## Cd₃HgS₄ (Pm-3m, No. 221)
WC results
calculated band gap: 0.00 eV

## In₅Al₃PSb₇ (Pmm2, No. 25)
PET-OMAD-S (machine-learned potential) results
shear modulus (Hill average): 21.88 GPa
Young's modulus (Hill average): 56.86 GPa
Poisson's ratio (Hill average): 0.299
Vickers hardness (empirical estimate): 3.304 GPa
longitudinal speed of sound in a polycrystal: 3.858 km/s
transverse speed of sound in a polycrystal: 2.065 km/s

## Zn4GaAlO7 (P63/mmc)
MACE-MPA-0 (machine-learned potential) results
shear modulus (Hill average): 49.43 GPa
Young's modulus (Hill average): 133.9 GPa
elastic constant C11: 215.0 GPa
elastic constant C12: 135.9 GPa
elastic constant C13: 103.1 GPa
elastic constant C33: 269.0 GPa

## C₈H₆Se₂ (P2₁/c, No. 14), using the C₈H₆S₂ cell parameters
DD-r²SCANH results
calculated band gap: 4.16 eV

## C₄H₂₄Cl₂N₈NiO₈Se₄ (P-1, No. 2), using the C₄H₂₄Cl₂N₈NiO₈S₄ cell parameters
revPBE0 results
largest spin moment on one atom: 1.692 μB

## tungsten, -1.5% [111] uniaxial strain
r2SCAN results
volume: 15.9 Å³/atom
experiment: unstrained W (Im-3m): volume 15.85 Å³/atom (diffraction)

## CsHBr₂ (I4/mcm, No. 140), under +0.75% shear between [110] and [001]
vdW-DF3-opt2 results
calculated band gap: 4.30 eV

## HfZr₂S₆ (P-3m1, No. 164)
PBEsol results
formation energy: -1.39 eV/atom

## ScTiPbN (P-3m1, No. 164), P-3m1 ordering, 0% unlike pairs
HSE06 results
calculated band gap: 0.00 eV

## TaAg2 (Immm)
HSE06 results
formation energy: 0.43 eV/atom

## V₂Sn₃S₆Se₄ (P3m1, No. 156)
HSE06 results
remark: doubtful: it includes the strain energy of another functional's geometry
formation energy: -0.57 eV/atom

## UFe2P2 (P4/nmm)
PBEsol results
remark: doubtful
net magnetic moment: 0.05 μB/atom